According to AM05, BaTiS₃ (barium titanium sulfide) [P4mm] has a volume of 22.0 Å³/atom. Experiment gives BaTiS3 (P63/mmc) a volume of 22.92 Å³/atom (diffraction).

At the PET-OMat-S (machine-learned potential) level, C2 Si1 Zr1 [P3m1] shows a volume of 13.5 Å³/atom.

According to PBEsol, Ge1 Si1 [I-4] has a volume of 21.4 Å³/atom.

According to PET-OMat-S (machine-learned potential), Cd4 S3 Te3 Zn2 [Cm] (under biaxial strain of -0.5% in the (001) plane) has a volume of 28.5 Å³/atom.

At the rev-vdW-DF2 level, Br1 Cl1 I4 Zr2 [Pm] (6 GPa) shows a volume of 28.5 Å³/atom.

According to optPBE-vdW, Al1 Ni1 Ti6 [Pm-3] (under biaxial strain of +1% in the (001) plane) has a volume of 16.1 Å³/atom.

According to r2SCAN, Cu2 Mo1 Rh2 W1 [Imm2] has a volume of 13.7 Å³/atom.

According to LDA, Pb1 Pt2 Si2 [P6₃/mmc] has a volume of 18.0 Å³/atom.

At the PET-OMAD-S (machine-learned potential) level, Al1 C2 Hf5 [P-6m2] shows a volume of 16.9 Å³/atom.

At the r2SCAN+rVV10 level, He (helium) [Fm-3m] (4 GPa) shows a volume of 8.3 Å³/atom.

At the PBEsol level, Sr3RuS6 [R-3c] shows a volume of 21.2 Å³/atom.

According to PBEsol, W2HfVN4 [R3m] has a volume of 10.1 Å³/atom.

At the PET-OMAD-S (machine-learned potential) level, RuB [P-6m2] shows a volume of 9.9 Å³/atom.

According to PBEsol, Mg3SnSe2Te2 [R3m] (+1.2% biaxial strain in the (11-20) plane) has a volume of 24.9 Å³/atom.

According to PBEsol, C3 N6 Y2 [R-3c] (under biaxial strain of +1.2% in the (0001) plane) has a volume of 16.3 Å³/atom.

At the MACE-MPA-0 (machine-learned potential) level, Fe2 Ni1 Pt2 Rh3 [Pmm2] shows a volume of 13.8 Å³/atom.